Task: estimate the r²SCAN+rVV10 result for the (110) half-Heusler TiNiSb surface (ISPIN = 1).
Answer: surface energy σ 1.37 J/m^2

Q: What does r2SCAN meta-GGA give for the (010) Ta3Ru2CuSn3 surface (Cc)?
A: The vacuum work function is 4.32 eV.

Q: What does HSE06 hybrid DFT give for NaLuO2 (R-3m)?
A: The calculated direct band gap is 5.58 eV.

Task: estimate the r2SCAN meta-GGA result for BaSc4Au3Sn (P4/nmm).
Answer: atomic volume 24.5 Å³ per atom

Q: What does r2SCAN meta-GGA give for the (101) HoIrGa surface (Pnma)?
A: The surface energy σ is 1.47 J/m^2.

Task: estimate the DFT code (PBEsol) result for ZrO2: monoclinic ZrO2 with 1 C and 1 Y added, and 1 Zr removed, in charge state −1, structure 4186ea.
Answer: E − E_start 0.48 eV

Task: estimate the PBEsol Born-Oppenheimer dynamics result for the Sn primary knock-on atom in GaSb strained by −2.5%.
Answer: TDE 8.87 eV

Q: What does Quantum ESPRESSO (PBE, equivalent core) give for the Si–CH2–Si dimer capped with Br (left) and F (right) at +2 percent applied strain?
A: The shift in 2p binding energy of the Si atom on the right is 1.09 eV.

Task: estimate the DFT (PBE) result for UCr2Si2 (I4/mmm).
Answer: magnetic moment per atom 0.46 μB per atom

Task: estimate the r²SCAN+rVV10 result for HgTi(AsO4)2 (C2/m).
Answer: electron band mass 1.84 m_e

Q: What does PET-MAD give for the (010) NdMg2Rh surface (Cmcm)?
A: The non-dissociative N2 adsorption energy for structures optimised and evaluated with a machine-learning interatomic potential is -0.92 eV.

Task: estimate the the study of a defect (r²SCAN+rVV10, against HSE06's band edges, with one trapped carrier's self-interaction removed) result for interstitial H in vacancy-ordered double perovskite Rb2PtBr6 (Fm-3m).
Answer: ΔHf of the defect at EF = E_VBM + Eg/2 in its most favorable growth limit 1.31 eV

Q: What does r²SCAN+rVV10 give for Ra2RuH6 (Fm-3m)?
A: The theoretical density is 6.73 g/cm^3, the decomposition energy (negative if stable) is -228 meV per atom and the E_coh per atom is 3.28 eV atom⁻¹.

Q: What does r²SCAN+rVV10 give for AlSbO4 (Pnc2)?
A: The enthalpy of formation is -2.35 eV atom⁻¹.

Q: What does r2SCAN meta-GGA give for NiPdF4 (Cmmm)?
A: The theoretical density is 5.34 g/cm^3, the decomposition energy (negative if stable) is 15 meV per atom and the E_coh per atom is 3.86 eV atom⁻¹.

Q: What does r2SCAN meta-GGA give for interstitial H in cubic Laves phase SrPd2 (Fd-3m)?
A: The H binding energy (one added atom) is 0.20 eV, the V(host + one H atom) − V(host) is 7.3 Å^3 and the ΔM_tot of the cell on adding one H atom is 0.00 μ_B.

Q: What does r²SCAN+rVV10 give for Cs2KHF2 (I4/mmm)?
A: The atomic volume is 25.0 Å³ per atom.

Q: What does r²SCAN+rVV10 give for the (011) surface of Ra3BiBO3 (Pmn21)?
A: The surface energy σ is 0.50 J/m^2.

Task: estimate the HSE06 hybrid DFT result for Pb(OH)Cl (C2/m).
Answer: calculated direct band gap 3.79 eV

Task: estimate the r²SCAN+U ΔSCF, scaled to measurement result for Sr3PO4N (C2/m).
Answer: estimated energy of the first 4f–5d absorption band of Eu²⁺ 2.30 eV

Q: What does r²SCAN+U give for double perovskite Ba2MnMoO6 (Fm-3m)?
A: The theoretical density is 6.28 g/cm^3 and the decomposition energy (negative if stable) is -41 meV per atom.

Task: estimate the DFT code (PBEsol) result for Si: the Si(001) surface with 2 Sn and 2 H added, structure 25a53b.
Answer: E − E_start -3.00 eV

Task: estimate the r2SCAN meta-GGA result for V3W2Si3 (P3).
Answer: enthalpy of formation -0.43 eV atom⁻¹

Q: What does r²SCAN+rVV10 give for SiOS (P212121)?
A: The calculated energy band gap is 4.79 eV.

Task: estimate the r2SCAN meta-GGA result for Li3Ca3LaN4 (Pm).
Answer: calculated energy band gap 1.41 eV

Task: estimate the r2SCAN meta-GGA result for Ac2CuSiH3 (R3m).
Answer: atomic volume 18.1 Å³ per atom

Q: What does a hybrid's calculation of manganese's light (HSE06 ΔSCF on r²SCAN+U's structure, scaled to measurement) give for ScAlO3 (R3m)?
A: The Mn⁴⁺ R-line energy is 1.94 eV.

Task: estimate the r²SCAN+rVV10, against HSE06's band edges result for a hydrogen interstitial defect in InSI (P21/c).
Answer: ionisation energy of the defect's deepest level with respect to the closer band edge 0.66 eV, donor ionization energy 0.66 eV and acceptor level of interstitial hydrogen above the valence-band maximum 2.24 eV

Q: What does r2SCAN meta-GGA give for NaSrPd4 (Cmmm)?
A: The enthalpy of formation is -0.36 eV atom⁻¹.

Q: What does r²SCAN+rVV10 give for RbKZrO3 (C2/m)?
A: The theoretical density is 4.58 g/cm^3, the decomposition energy (negative if stable) is 25 meV per atom and the E_coh per atom is 5.42 eV atom⁻¹.

Task: estimate the r²SCAN+rVV10 result for MnCl2 (P-3m1).
Answer: exfoliation energy without dispersion correction 1.9 meV/Å²

Q: What does HSE06 hybrid DFT give for chalcopyrite BeSnAs2 (I-42d)?
A: The calculated energy band gap is 1.32 eV.